Calculated properties

[HSE06] Mo2Ir5Pt (Amm2), neutral Mo vacancy (site 1 of 2), 32-atom cell, from the pure elements (remark: doubtful: it includes the strain energy of another functional's geometry): energy of formation = 2.08 eV
[PET-OMAD-S (machine-learned potential)] monoclinic Al2AsIn3N2P2 (#6): average volume per atom = 19.4 A^3/atom
[rVV10] Ca2MnBr6 (P-31m), neutral Ar interstitial, 27-atom cell: total spin moment m_s of the cell = 15 μ_B, largest on-site spin moment = 4.463 μ_B
[HSE06] Cu4ZnAl (C2/m) (remark: doubtful): average DOS within approximately ±0.4 eV of the Fermi level = 0.215 states/eV per atom
[r2SCAN+SOC] La5Ag2Zn (I4/mcm): average DOS within approximately ±0.4 eV of the Fermi level = 1.094 states/eV per atom
[LDA] rhombohedral AlFe4Si2V (#166), Zr at the vanadium position (Zr_V), site fraction 1/4 (remark: doubtful: it includes the strain energy of another functional's geometry): substitutional energy = 1.04 eV
[N12-SX] tetragonal CdFrP (#129): calculated smallest valence-to-conduction band gap at the same k-point = 0.858 eV
[r²SCAN] tetragonal RuTa4W (#123), (110) face, 9.0 Å thick layer: calculated band gap E_g = 0.00 eV
[rev-vdW-DF2] orthorhombic SSeW (#58), freestanding sheet, 1-layer slab: calculated smallest valence-to-conduction band gap at the same k-point = 1.754 eV; vs lab value: SSeW (alloy, P63/mmc): optical gap = 1.77 eV (1 layer, micro-photoluminescence peak)
[HSE06] orthorhombic AgCa2Ga6Sn (#21), Sr at the Ca position (SrCa), site fraction 1/6 (remark: doubtful: it includes the strain energy of another functional's geometry): substitutional energy = -0.27 eV
[r²SCAN] cubic Cs2H6Si (#225), neutral native H interstitial (H_i), cell size N_atoms = 36: calculated maximum bandgap in the neighbourhood of the Fermi energy = 2.135 eV, calculated E_gap (HOMO-LUMO) = 0.421 eV
[HSE06] α-NiMoO4 (C2/m), Be substituting for Ni (site 1 of 2), 1 in 4 (remark: doubtful: it includes the strain energy of another functional's geometry): substitutional energy = -1.64 eV
[r2SCAN+D4] RaBiO2I (Cmcm), Te substituting for I, 1 in 8: substitutional energy = 2.52 eV
[r²SCAN] AcLaS4, (010) surface slab, roughly 8 angstroms thick, using the ordered phase's crystallographic axes, outermost actinium atoms replaced by lutetium: E_vac − E_CBM = 3.39 eV
[r2SCAN+rVV10] Y6In3O2 (I4/mmm), (101) surface, 13.7 Å film: surface formation energy = 1.19 J m⁻²
[HSE06] monoclinic Cd3Mg2Se2Te3 (#8), (010) face, 4.5 Å thick layer: E_vac − E_CBM = 3.12 eV